Computed values

* Li2O (Fm-3m): HSE06 average volume per atom 7.9 A^3/atom [experiment: volume 8.22 Å³/atom (diffraction)]
* CaGeN2 (I-42d): HSE06 calculated band-gap energy 4.03 eV
* Zn5Al7 (P-3m1): r²SCAN average energy of a set of vacancies 0.55 eV
* Ca4NiGa3 (Pmm2): r2SCAN+rVV10 calculated band-gap energy 0.00 eV
* (10-2)-oriented La2IrGa surface (#11): r²SCAN surface formation energy 0.83 J/m2
* La8Cu7CoO24 (#221): r2SCAN+U formation enthalpy -2.28 eV/atom
* LuRuB2 (#62): r²SCAN net magnetic moment μ 0.00 μ_B/atom
* Y10Sn3Sb3 (P-62m): r2SCAN+rVV10 elongation of the equilibrium crystal habit 1, flatness of the minimum-surface-energy crystal shape 1.132, surface area fraction of the dominant form on the equilibrium crystal shape 38 %, Wulff-shape surface energy Σγ_hkl A_hkl/ΣA_hkl 1.24 J/m2, 5 nm particle formation energy -0.739 eV/atom, sphericity Ψ of the equilibrium particle shape 0.96